Calculated properties

DFT (PBEsol) run on Cu2O in No. 166 (remark: without LO-TO splitting) finished: highest zone-center phonon = 679 cm⁻¹; vs experiment: Cu2O (cuprite, Pn-3m): highest zone-centre phonon 605 cm⁻¹ (single crystal, infrared reflectance with Kramers-Kronig transformation)